Computed values

When LaPd2Ga2 (P4/nmm) is calculated with DFT (r2SCAN), the formation energy is -0.88 eV atom⁻¹.

We ran rMS-RPBEl on CaSnTeO6(11-20) surface (#149) (10.6 Å thick film) and found that its electron affinity (EA) is 4.77 eV.

When a neutral Ag-on-In antisite (site 2 of 4) in Au3Ag5In4 (P3m1) (48-atom cell) is calculated with DFT-PBEsol, the mean density of states in a window of roughly ±0.4 eV centred on EF is 0.290 states/eV per atom.

When Co8NiB2Si4 (#121) is calculated with DFT (r2SCAN), the unit cell dimension a is 8.511 Å and the cell parameter along the c axis is 4.083 Å.

We ran r²SCAN+rVV10 on HfZr3S6Se2 (Cm) and found that its calculated largest eigenvalue gap in the neighborhood of the Fermi level is 0.768 eV and its calculated energy gap between occupied and unoccupied states is 0.768 eV.

We ran DFT-PBEsol on Cd3PbSSeTe2 (Fmmm) and found that its formation energy is -0.35 eV atom⁻¹.

When MnPd2O6 (#162) is calculated with LDA+U, the maximum local spin moment is 3.103 μ_B.

When V_{Ag}^{0} in YScAgIn (#216) (pure-element reservoirs, 32-atom supercell) is calculated with DFT (r2SCAN), the E_f is 1.18 eV.

We ran DFT-PBEsol on ordered W0.5Mo0.5Si0.5Ge1.5(010) surface (#8) (9.8 Å thick film) and found that its surface energy per unit area is 2.37 J/m².

When HfNb2P (#63) is calculated with r²SCAN+SOC, the mean density of states in a window of roughly ±0.4 eV centred on EF is 0.458 states/eV per atom.

We ran DFT-PBEsol on ordered CdTe0.25S0.5Se0.25 (#8) and found that its average volume per atom is 27.8 Å^3/atom.

When K substituting for Ca in Ca4Bi6O13 (Pm) (1 in 8) is calculated with GW (G0W0 from r²SCAN) (remark: doubtful), the calculated largest eigenvalue gap in the neighborhood of the Fermi level is 1.618 eV. Experimentally, undoped Ca4Bi6O13 (Amm2) has a band gap of 2.82 eV (powder, diffuse reflectance).

When Zr_{Hf} (site 3 of 3) in ordered Hf0.75Ti0.25O2 (#6) (site fraction 1/12) is calculated with SevenNet-l3i5 (machine-learned potential), the energy of substitution is 0.54 eV.

When V_{O}^{0} (next to 1 Ru and 1 Ti) in Ba2TiRuO6 (#123) (supercell size: 40 atoms) is calculated with HSE12s, the mean density of states in a window of roughly ±0.4 eV centred on EF is 0.221 states/eV per atom.

When B_{C} in alpha-yttrium dicarbide (site fraction 1/16) is calculated with OFR2 (remark: doubtful: it includes the strain energy of another functional's geometry), the energy of substitution is 0.46 eV.

We ran hybrid DFT (HSE06) on ordered Ba0.5Ca0.5MgPH (#74) and found that its mean bond length at the Ca site for 4-fold coordination is 2.321 Å.

We ran DFT-PBEsol on V_{Cd}^{0} (site 2 of 2) in Cd4HfSnO8 (#10) (pure-element reservoirs, 28-atom supercell) and found that its E_f is 4.52 eV.

We ran HISS on Ti6CO2(001) surface (#58) (8.9 Å thick film) and found that its mean density of states in a window of roughly ±0.2 eV centred on EF is 0.461 states/eV per atom.

When S substituting for Te (site 3 of 4) in BiTe2 (C2/m) (1 in 24) is calculated with PBEsol+D3 (remark: doubtful: it includes the strain energy of another functional's geometry), the energy of substitution is -0.28 eV.

When ordered Mg0.5Zn0.5S0.5Se0.5(11-20) surface (#160) (8.0 Å thick film) is calculated with DFT (r2SCAN), the electron affinity (EA) is 3.20 eV.

When CsGaC2O6 (P-1) is calculated with hybrid DFT (HSE06), the unit cell dimension a is 4.797 Å, the cell parameter along the c axis is 20.75 Å, the density is 3.889 g/cm^3, the mean NN distance is 1.529 Å and the mean bond length at the Ga site for 6-fold coordination is 1.978 Å.

When CaScTiPt2(100) surface (#119) (8.7 Å thick film) is calculated with HISS, the WF is 3.33 eV.

We ran DFT (r2SCAN) on Nb3Pd2(101) surface (#139) (5.5 Å thick film) and found that its mean NN distance is 2.677 Å, its film thickness t from the outermost nuclear positions is 5.006 Å and its shortest nearest-neighbor distance is 2.600 Å.

When KFeMo2O8(10-10) surface (#164) (4.9 Å thick film) is calculated with LDA+U (remark: doubtful: it includes the strain energy of another functional's geometry), the surface energy per unit area is 2.15 J/m².